Computed values

Calculations on scheelite SrWO4 (space group I41/a) with r2SCAN meta-GGA yield a calculated least direct gap of 4.97 eV.
Calculations on a hydrogen interstitial (H$_{\mathrm{i}}$) in OZr$_{6}$ (space group P-31m, no. 162) with r2SCAN meta-GGA yield a binding energy of one added H atom of 0.72 eV, a volume that one added H atom takes up of 2.9 Å³ and a change of the cell's net moment with one H atom added of 0.00 μB.
With r2SCAN+rVV10, we obtain for a neutral zinc monovacancy (V$_{\mathrm{Zn}}$) in Cd$_{3}$Te$_{4}$Zn (space group I-42m, no. 121) a change of the net moment by a vacancy of 0.00 μB.
With r2SCAN meta-GGA, we obtain for Y5Ru2 (space group C2/c) a formation energy of -0.32 eV/atom. Experiment gives it a formation enthalpy of -191 kJ/mol (give or take 0.032, by direct-synthesis calorimetry).
Calculations on strontium zinc oxysulfide (space group P6$_{3}$mc, no. 186) with r2SCAN meta-GGA yield a net magnetic moment of 0.00 μB/atom.
With DFT-LDA, we obtain for antiperovskite CdNNi$_{3}$(111) surface (spin-unpolarized) a work function of 5.28 eV.
With HSE06, as a correction to r2SCAN+rVV10, we obtain for the (110) surface of stannite CuZn2InS4 (space group I-42m) an ionisation energy by HSE06 of 6.11 eV and an electron affinity by HSE06 at the most stable face of 4.02 eV.
With r2SCANh, we obtain for cobalt antimony sulfide (space group P2$_{1}$3, no. 198) a volume of 16.5 Å³/atom. Experiment gives CoSbS (Pmn21) a volume of 17.15 Å³/atom (diffraction).
Calculations on K$_{2}$O$_{8}$S$_{2}$Sn (space group R-3m, no. 166) with r2SCAN meta-GGA yield a bulk modulus of 48 GPa.
With DD-r2SCANH with spin-orbit coupling, we obtain for Al$_{2}$AuCuO$_{4}$ (space group P-6m2, no. 187) an excess of the least direct gap over the band gap by DD-r2SCANH of 0.51 eV.
With r2SCAN meta-GGA, we obtain for CoZnZr (space group Cmcm, no. 63) a shear modulus of 67 GPa and a Young's modulus of 171 GPa.
With r2SCAN meta-GGA, we obtain for Ti3VC2Sb2 (space group P3m1) a density of 6.60 g/cm³, an energy above competing phases of 32 meV/atom, a cohesive energy of 5.56 eV/atom and a states at Fermi level of 0.43 per eV per atom.
With r2SCAN+rVV10, we obtain for fcc Ir (space group Fm-3m) a net magnetic moment of 0.00 μB/atom.
With r2SCAN meta-GGA, we obtain for ditantalum silicide(310) surface (space group I4/mcm, no. 140) a work function of 4.25 eV.
With r2SCAN+rVV10, we obtain for AgHg2InS4 (space group Cm) a density of 6.27 g/cm³, an energy above competing phases of 42 meV/atom and a cohesive energy of 2.81 eV/atom.
Calculations on Ga$_{10}$Ge$_{2}$O$_{19}$ (space group Cmc2$_{1}$, no. 36) with HSE06 hybrid DFT yield a net magnetic moment of 0.00 μB/atom.